First-principles data

compound, space group, functional, remark, result, experiment
AlCuLa2O6, P21/c, r2SCAN+U, -, maximum on-site magnetic moment 0.87 μ_B; saturation magnetisation μ_0M_s 0.00 T; energy of the lowest non-ferromagnetic order relative to the ferromagnetic state -223 meV per magnetic atom, -
Pt7NiFe8, P4/mmm, r2SCAN, -, maximum on-site magnetic moment 3.28 μ_B; saturation magnetisation μ_0M_s 1.53 T; magnitude of the spin polarisation P at the Fermi energy 55 %; energy of the lowest non-ferromagnetic order relative to the ferromagnetic state 50 meV per magnetic atom, -
VLa2Te5, Pm, r2SCAN+rVV10, -, maximum on-site magnetic moment 2.33 μ_B; saturation magnetisation μ_0M_s 0.00 T; magnitude of the spin polarisation P at the Fermi energy 0.00 %; energy of the lowest non-ferromagnetic order relative to the ferromagnetic state -31 meV per magnetic atom, -
GaMn2MgGe2, P4mm, r2SCAN, -, maximum on-site magnetic moment 3.54 μ_B; saturation magnetisation μ_0M_s 0.00 T; magnitude of the spin polarisation P at the Fermi energy 0.00 %; energy of the lowest non-ferromagnetic order relative to the ferromagnetic state -36 meV per magnetic atom, -
MoCu2O5, C2/c, r2SCAN, -, maximum on-site magnetic moment 0.60 μ_B; saturation magnetisation μ_0M_s 0.00 T; energy of the lowest non-ferromagnetic order relative to the ferromagnetic state -34 meV per magnetic atom, -
Bi3GdO6, P2/c, r2SCAN+rVV10, -, maximum on-site magnetic moment 6.88 μ_B; saturation magnetisation μ_0M_s 0.00 T; energy of the lowest non-ferromagnetic order relative to the ferromagnetic state -1 meV per magnetic atom, -
Mn2TiSi, Fm-3m, r2SCAN, -, maximum on-site magnetic moment 1.33 μ_B; saturation magnetisation μ_0M_s 0.49 T; magnitude of the spin polarisation P at the Fermi energy 100 %, -
CuMn2P3O12, P-1, HSE06, -, maximum on-site magnetic moment 3.25 μ_B; saturation magnetisation μ_0M_s 0.00 T; energy of the lowest non-ferromagnetic order relative to the ferromagnetic state -3 meV per magnetic atom, -
Co8CrLaSi4, I4/mcm, r2SCAN, the magnetic order is undecided, maximum on-site magnetic moment 1.42 μ_B; saturation magnetisation μ_0M_s 0.60 T; magnitude of the spin polarisation P at the Fermi energy 43 %; energy of the lowest non-ferromagnetic order relative to the ferromagnetic state 2 meV per magnetic atom, -
TcMoBr7, C2/m, r2SCAN+rVV10, -, maximum on-site magnetic moment 1.89 μ_B; saturation magnetisation μ_0M_s 0.00 T, -
Cd5TiK, P3m1, r2SCAN, -, maximum on-site magnetic moment 0.66 μ_B; saturation magnetisation μ_0M_s 0.01 T; magnitude of the spin polarisation P at the Fermi energy 1 %, -
Fe3AlO6, R3, HSE06, -, maximum on-site magnetic moment 3.96 μ_B; saturation magnetisation μ_0M_s 0.60 T; energy of the lowest non-ferromagnetic order relative to the ferromagnetic state -158 meV per magnetic atom, -
SnCuOF7, P21/c, r2SCAN+rVV10, the magnetic order is undecided, maximum on-site magnetic moment 1.12 μ_B; saturation magnetisation μ_0M_s 0.07 T; magnitude of the spin polarisation P at the Fermi energy 81 %; energy of the lowest non-ferromagnetic order relative to the ferromagnetic state -45 meV per magnetic atom, -
MnGaB, Cmmm, r2SCAN, -, maximum on-site magnetic moment 2.45 μ_B; saturation magnetisation μ_0M_s 0.00 T; magnitude of the spin polarisation P at the Fermi energy 0.00 %; energy of the lowest non-ferromagnetic order relative to the ferromagnetic state -8 meV per magnetic atom, -
TcO3 (technetium(VI) oxide), Pnma, r2SCAN, the magnetic order is undecided, maximum on-site magnetic moment 0.19 μ_B; saturation magnetisation μ_0M_s 0.00 T; energy of the lowest non-ferromagnetic order relative to the ferromagnetic state -2 meV per magnetic atom, -
RuScBiKO6, R3, HSE06, -, maximum on-site magnetic moment 1.58 μ_B; saturation magnetisation μ_0M_s 0.00 T; energy of the lowest non-ferromagnetic order relative to the ferromagnetic state -35 meV per magnetic atom, -
Be2VP2O8, P21/c, r2SCAN+U, the magnetic order is undecided, maximum on-site magnetic moment 2.34 μ_B; saturation magnetisation μ_0M_s 0.00 T; energy of the lowest non-ferromagnetic order relative to the ferromagnetic state -1 meV per magnetic atom, -
FeO (iron monoxide), C2/m, r2SCAN, -, maximum on-site magnetic moment 3.46 μ_B; saturation magnetisation μ_0M_s 0.00 T; magnitude of the spin polarisation P at the Fermi energy 0.00 %; energy of the lowest non-ferromagnetic order relative to the ferromagnetic state -22.5 meV per magnetic atom, "FeO (Fm-3m): ordered moment = 4.03 μB (for Fe, for the composition Fe₀.₉₉O, at 8 K, by neutron diffraction, on a powder)"
GaNiMn2, I4/mmm, r2SCAN, the magnetic order is undecided, maximum on-site magnetic moment 3.59 μ_B; saturation magnetisation μ_0M_s 0.00 T; magnitude of the spin polarisation P at the Fermi energy 0.00 %; energy of the lowest non-ferromagnetic order relative to the ferromagnetic state -1 meV per magnetic atom, -
Cu(OH)Br, P21/c, r2SCAN+rVV10, -, maximum on-site magnetic moment 0.62 μ_B; saturation magnetisation μ_0M_s 0.00 T; energy of the lowest non-ferromagnetic order relative to the ferromagnetic state -4 meV per magnetic atom, -
Ga3Cr2Si, Cmmm, r2SCAN, -, maximum on-site magnetic moment 2.86 μ_B; saturation magnetisation μ_0M_s 0.00 T; magnitude of the spin polarisation P at the Fermi energy 0.00 %; energy of the lowest non-ferromagnetic order relative to the ferromagnetic state -145 meV per magnetic atom, -
Sr2CuSbO6, Fm-3m, r2SCAN+U, -, maximum on-site magnetic moment 1.00 μ_B; saturation magnetisation μ_0M_s 0.00 T; energy of the lowest non-ferromagnetic order relative to the ferromagnetic state -98 meV per magnetic atom, -
SrCoPd, Pnma, r2SCAN, -, maximum on-site magnetic moment 2.00 μ_B; saturation magnetisation μ_0M_s 0.00 T; magnitude of the spin polarisation P at the Fermi energy 0.00 %; energy of the lowest non-ferromagnetic order relative to the ferromagnetic state -27 meV per magnetic atom, -
Al2CoSe4, P21/c, r2SCAN+rVV10, -, maximum on-site magnetic moment 2.28 μ_B; saturation magnetisation μ_0M_s 0.00 T; energy of the lowest non-ferromagnetic order relative to the ferromagnetic state -96 meV per magnetic atom, -